First-principles data

formula & space group & case & method & remark & volume [Å³ per atom] & experimental value \\
\hline
tetragonal ThCs2Br5I & I4mm, tetragonal & ε_[100] = +1.6%, uniaxial & DFT-PBEsol & - & 40.3 & - \\
tetragonal ordered Hf0.5Zr1.5Pd & P4mm, tetragonal & pressure: 4 GPa & MS-B86bl & - & 19.2 & - \\
hexagonal VRbI3 & P63/mmc, hexagonal & - & SCAN+rVV10 & not the ground state & 37.9 & VRbI3 (P63cm): volume 37.76 Å³/atom (diffraction) \\
rock-salt NbC & Fm-3m & -1% biaxial strain in the (110) plane & DFT-PBEsol & - & 10.9 & unstrained NbC (Fm-3m): volume 11.16 Å³/atom (diffraction) \\
orthorhombic TiGeO4 & Pmma, orthorhombic & periodic 2/2 multilayer & DFT-PBEsol & - & 11.0 & - \\
V3MoSi2 & Cmmm & - & DFT-r2SCAN & - & 13.3 & - \\
monoclinic Mo3Nb2Ta & P2/m, monoclinic & - & HSEsol & - & 16.2 & - \\
trigonal InZn3LaBa & P3m1, trigonal & - & DFT-PBEsol & - & 25.9 & - \\
hexagonal PtSrAs & P-6m2, hexagonal & - & PET-MAD-S 1.6 (machine-learned potential) & - & 23.8 & - \\
orthorhombic Ir3Mg & Imm2, orthorhombic & -1.5% equibiaxial strain in (001) & DFT (LDA) & - & 13.8 & - \\
rhombohedral In2N & R-3m, rhombohedral & - & HSE06+D3(BJ) & - & 16.4 & - \\
beta-Ge3N4 & P63/m, hexagonal & - & PET-MAD-S 1.6 (machine-learned potential) & - & 12.3 & - \\
spinel In2CdO4 & Fd-3m, cubic & -2% equibiaxial strain in (110) & vdW-DF-cx & - & 14.0 & unstrained In2CdO4 (Fd-3m): volume 13.75 Å³/atom (diffraction) \\
rhombohedral PbTlTeI & R3m, rhombohedral & - & DFT-r2SCAN & - & 39.3 & - \\
orthorhombic ZnBeSeTe & Pmm2, orthorhombic & ε_[001] = +2.4%, uniaxial & DFT-r2SCAN & - & 22.9 & - \\
Ba3SrMg4 & Im-3m & - & PET-OMAD-S (machine-learned potential) & - & 38.2 & - \\
tetragonal Ga2CuPdHf & I-4m2, tetragonal & - & DFT (LDA) & - & 15.2 & - \\
rhombohedral W5Nb2 & R-3m, rhombohedral & -0.5% equibiaxial strain in (0001) & DFT-r2SCAN & - & 16.3 & - \\
Cs2KBr3 & P-3m1 & - & DFT-HSE06 & - & 45.2 & - \\
rhombohedral Sb2Al2PAs3 & R3m, rhombohedral & - & SevenNet-0 (machine-learned potential) & - & 27.8 & - \\
tetragonal ordered Zr2Ge0.5Si0.5 & I422, tetragonal & - & rev-vdW-DF2 & - & 19.6 & - \\
monoclinic RbLa2NaTe4 & P2/m, monoclinic & - & DFT-PBEsol & - & 37.1 & - \\
trigonal LiCsGeF6 & P312, trigonal & +1.5% equibiaxial strain in (0001) & SevenNet-l3i5 (machine-learned potential) & - & 17.9 & - \\
monoclinic Cd2MgSe2Te & Cm, monoclinic & - & DFT-r2SCAN & - & 30.0 & - \\